First-principles data

Experimentally, CsH (Fm-3m) has a band gap of 4.4 eV (at zero pressure). MN15-L gives cesium hydride in P6_3/mmc, hexagonal a calculated band gap of 1.8 eV.

PET-OMat-S (machine-learned potential) gives AlGa2Pt2 in P-3m1, trigonal a polycrystalline shear modulus in the Voigt-Reuss-Hill approximation of 49.96 GPa, an E_Hill of 133.4 GPa, an elastic constant C11 of 191.9 GPa, an elastic constant C12 of 94.39 GPa, an elastic constant C13 of 105.5 GPa and an elastic constant C33 of 227.3 GPa.

DFT-LDA predicts that Ca2CdS2Se2Zn in C2, monoclinic (remark: doubtful: it includes the strain energy of another functional's geometry) has a formation enthalpy of -1.2 eV/atom.

HSE gives Pt2Au3 in R-3m (+1% biaxial strain in the (0001) plane) a cell volume per atom of 17 A^3/atom.

Experiment gives unstrained Cs2H4Mg (I4/mmm) a = 4.326, c = 14.76 Å (X-ray and neutron powder diffraction at ambient conditions). HSE gives Cs2H4Mg in I4/mmm, tetragonal (ε_[100] = -1.6%, uniaxial) a unit-cell parameter c of 15.01 angstrom, a density of 3.557 g/cm^3, an average distance from each atom to its closest neighbor of 2.309 angstrom, a shortest Mg nearest-neighbour distance of 1.944 angstrom, a longest Mg–neighbour distance in the first coordination sphere of 2.162 angstrom and an average strain perpendicular to the loading direction of 0.369 %.

r²SCAN+D4+SOC predicts that CdF6Si in R-3, rhombohedral (using the HgSiF6 cell parameters) has a calculated band gap of 6.0 eV.

When unstrained CdAg (Pm-3m) is measured, the band gap is 0 eV (metallic, no gap). HSEsol gives CdAg in P4/nmm (on the lattice of AuAg) a calculated band gap of 0.0 eV.

DFT-LDA predicts that LiSe in P-1, triclinic has a cell volume per atom of 20 A^3/atom.

GGA-PBEsol predicts that ordered MgS0.75Te0.25 in Cm, monoclinic has a calculated direct band gap of 1.868 eV.

GGA-PBEsol predicts that Se5Sn4Sr in Immm, orthorhombic (ε_[010] = -1%, uniaxial) has a lowest optical phonon frequency at Γ (imaginary shown as negative) of 38.42 cm^-1.

SCAN+rVV10 gives Al2SSeTe in Cc, monoclinic (remark: doubtful) an effective mass of electrons of 0.37 m₀.

GGA-PBEsol predicts that CsILi2Te in I4mm, tetragonal has a lowest optical phonon frequency at Γ (imaginary shown as negative) of 48.28 cm^-1, a lattice thermal conductivity at 300 K, averaged over x, y and z of 0.758 W/(m K), a lattice contribution to the thermal conductivity normal to the c axis at 300 K of 0.946 W/(m K), a lattice thermal conductivity in the c direction at 300 K of 0.381 W/(m K), a Tr(κL)/3 at 300 K with zero isotopic mass variance of 0.766 W/(m K) and a direction-averaged optical dielectric constant of 4.145.